DFT results

We ran GGA-PBEsol on potassium bromide (KBr) (space group Pm-3m) (P = 4 GPa) and found that its atomic volume is 26.2 Å3/atom. In the lab, KBr (Fm-3m) at ambient pressure shows a volume of 35.94 Å³/atom (diffraction). When titanium(IV) oxide (TiO2) (space group P3_221) (+1.6% (0001) biaxial strain) is calculated with Buckingham (force field), the lowest ω_opt(Γ) (< 0 if imaginary) is 59.86 cm⁻¹. When MoSi3C4 (space group P3m1) is calculated with DFT-LDA (remark: doubtful: it includes the strain energy of another functional's geometry), the formation energy from the elements is 0.05 eV per atom. We ran rSCAN on the titanium tantalum nitride TiTaN2 (space group P3m1) (+0.8% (0001) biaxial strain) and found that its D(E) averaged from about 0.2 eV below to about 0.2 eV above EF is 0.666 states/eV per atom and its average Fermi velocity is 2.861 10⁵ m/s. When K3Cu3As2 (space group R-3m) is calculated with HSEsol, the computed Eg is 2.13 eV. We ran r²SCAN on Mg4SnSiO8 (space group P3m1) and found that its unit-cell edge length a is 6.014 angstrom, its unit-cell parameter c is 5.013 angstrom, its density is 3.935 g cm⁻³ and its mean nearest-neighbour (NN) spacing is 1.857 angstrom. We ran PBE+D3(BJ) on MoWS3Se (space group P3m1) and found that its density is 7.021 g cm⁻³, its mean nearest-neighbour (NN) spacing is 2.426 angstrom, its unit-cell edge length a is 3.182 angstrom, its unit-cell parameter c is 24.55 angstrom and its average distance from the W site to its 6 nearest neighbors is 2.440 angstrom. We ran GGA-PBE on Ca2Cl3Br (space group P-6m2) and found that its compression modulus is 24 GPa. We ran DFT-LDA on Sc6NiTe2 (space group P-62m) and found that its atomic volume is 20.2 Å3/atom. When ScBN2 (space group Pna2_1) (P = 5 GPa) is calculated with PET-OMAD-S (machine-learned potential), the atomic volume is 8.8 Å3/atom. When Sc2S2Se (space group P-3m1) is calculated with AM05 (remark: doubtful), the CBM effective mass is 1.30 m0. When the barium zirconium lead oxide Ba3ZrPb2O9 (space group P-3m1) (at the lattice parameters of Ba3ZrSn2O9) is calculated with GGA-PBEsol (remark: doubtful), the harmonic mean of the directional hole effective masses is 0.733 m0.